Computed values

Within GGA-PBEsol, NbWCr2N2 (P4/nmm) (P4/nmm order with 0% unlike pairs) (remark: doubtful: it includes the strain energy of another functional's geometry) is found to have an energy relative to the P4/nmm order with 50% unlike pairs of 0.936 meV/atom.
monoclinic CoNiI4 (#12) was studied in rev-vdW-DF2, where its volume equals 27.7 Å³/atom.
LuMn6Sn6 (P6/mmm) (on the lattice of LuRe6Sn6) was studied in GGA-PBEsol, where its density of states within about 0.4 eV of the Fermi level equals 0.637 states/eV per atom, its spin polarisation near the Fermi level equals -18.66 % and its largest spin moment on one atom equals 2.433 μB. Measurements on unstrained LuMn6Sn6 (P6/mmm) find an ordered moment of 2.15 μB (for Mn, 2 K, neutron diffraction).
Within GGA-PBE, Pb2ZrTiO6 (P4/mmm) is found to have a lattice constant a of 5.746 Å, a lattice constant c of 4.105 Å, a density of 7.956 g/cm³ and a mean distance to the nearest neighbour of 2.173 Å.
Within revTPSS, tetragonal Mg2AgSn2 (#141) (remark: doubtful: it includes the strain energy of another functional's geometry) is found to have a formation energy of -0.11 eV/atom.
tetragonal ordered Sr0.5Ca0.5SnO3 (#123) was studied in GGA-PBE, where its computed band gap equals 1.20 eV.
cubic perovskite NdAlO3 (Pm-3m) (on the lattice of GdAlO3) was studied in r2SCAN+rVV10, where its magnetic moment equals 0.60 μB/atom.
trigonal PbSi3C4 (#156) (+1.5% strain along [11-20], no Poisson relaxation) was studied in GGA-PBE (remark: without LO-TO splitting), where its highest zone-center phonon equals 868 cm-1.
Within HSE06@PBE, a sheet of GeSb2Se2Te2 (remark: doubtful) is found to have an electron affinity of 5.09 eV.
Within LDA (VWN), 1T-vanadium(IV) telluride (#164) (ε_[0001] = +2%, uniaxial) is found to have a density of states within about 0.2 eV of the Fermi level of 0.900 states/eV per atom, a mean Fermi velocity of 2.893 10⁵ m/s and a largest spin moment on one atom of 0.000 μB.
rhombohedral ordered Sn0.2Ge0.2Si0.6 (#160) was studied in GGA-PBEsol, where its volume equals 23.2 Å³/atom.
Within DFT-LDA, tetragonal BaPbHf2O6 (#123) (-3% (001) biaxial strain) is found to have an electron effective mass of 0.73 m_e.
Within r2SCAN meta-GGA, monoclinic GaAlSe3 (#8) is found to have a computed smallest direct gap of 1.333 eV.
monoclinic Sc5Al2P7 (#12) (-1% (010) biaxial strain) was studied in r2SCAN meta-GGA, where its volume equals 17.9 Å³/atom.
monoclinic FeSbTe4 (#10) (+5.4% [010]/[001] shear strain) was studied in rev-vdW-DF2, where its density of states within about 0.2 eV of the Fermi level equals 0.586 states/eV per atom, its energy relative to the unstrained cell equals 8.992 meV/atom and its shear stress equals 1.986 GPa.
ScNi6Al6 (Immm) was studied in GGA-PBE, where its largest spin moment on one atom equals 0.000 μB.
Within PBE+U, K2AgSb (Cmcm) is found to have a hole mass (harmonic mean over directions) of 1.321 m_e.
Within optB88-vdW, orthorhombic WNb2ReS8 (#25) is found to have a density of states within about 0.4 eV of the Fermi level of 0.272 states/eV per atom.
Within PET-MAD-S 1.6 (machine-learned potential), monoclinic InGaAlAs3 (#8) is found to have a bulk modulus of 63 GPa.
Within r2SCAN+D3(BJ), β-mercury(I) molybdate (#14) (ε_[001] = +0.8%, uniaxial) is found to have a volume of 17.6 Å³/atom.
Within GGA-PBE, chalcopyrite cadmium silicon diarsenide (#122) (+3% (001) biaxial strain) is found to have a lattice constant a of 6.159 Å, a lattice constant c of 10.68 Å, a density of 4.761 g/cm³, a mean distance to the nearest neighbour of 2.485 Å, a shortest distance from As to its first shell of neighbours of 2.408 Å and a longest distance from As to its first shell of neighbours of 2.717 Å. Experiment gives unstrained CdSiAs2 (chalcopyrite, I-42d) a = 5.884, c = 10.882 Å (298 K) and a density of 5.117 g/cm³ (X-ray).
rhombohedral Hf2TiNbN4 (#160) (+2% (0001) biaxial strain) was studied in GGA-PBE, where its density of states within about 0.2 eV of the Fermi level equals 0.402 states/eV per atom.
tetragonal ordered Sn0.5Ge0.25Si0.25 (#115) was studied in PBE+D3(BJ), where its lowest optical phonon at the zone centre (negative if imaginary) equals 52.93 cm⁻¹.
Within PET-OMAD-S (machine-learned potential), a sheet of plumbous bromide is found to have a mean in-plane Young's modulus of the sheet of 12.51 N/m.
InGaSb2 (F-43m) was studied in SevenNet-0 (machine-learned potential), where its volume equals 33.3 Å³/atom.
Tl2TaNbO6 (P4/mmm) was studied in MACE-MPA-0+D3(BJ) (machine-learned potential), where its lowest optical phonon at the zone centre (negative if imaginary) equals -199.0 cm⁻¹.
orthorhombic tricobalt carbide (#62) (ε_[100] = -1.2%, uniaxial) was studied in GGA-PBEsol, where its density of states within about 0.4 eV of the Fermi level equals 1.111 states/eV per atom, its spin polarisation near the Fermi level equals -47.85 %, its largest spin moment on one atom equals 0.987 μB, its energy relative to the unstrained cell equals 1.342 meV/atom and its uniaxial stress, positive in tension equals -4.048 GPa.
Within GFN1-xTB (tight binding), orthorhombic ordered Si0.5Ge0.25Sn0.25 (#25) (ε_[001] = +2%, uniaxial) is found to have an energy relative to the unstrained cell of 1.678 meV/atom and a uniaxial stress, positive in tension of 1.150 GPa.
trigonal ordered Ge0.25Si0.75 (#143) was studied in DFT-LDA, where its hole mass (harmonic mean over directions) equals 0.202 m_e.
Within B3LYP, LuAl2GaO6 (R3) is found to have a computed smallest direct gap of 6.315 eV.
Within GGA-PBE, fluorite-type CoSi2 (Fm-3m) (+3% uniaxial strain along [111], other dimensions held) is found to have a lowest optical phonon at the zone centre (negative if imaginary) of 293.6 cm⁻¹.
Within HSE06+D3(BJ), Hg2O (Pn-3m) is found to have a computed band gap of 0.00 eV.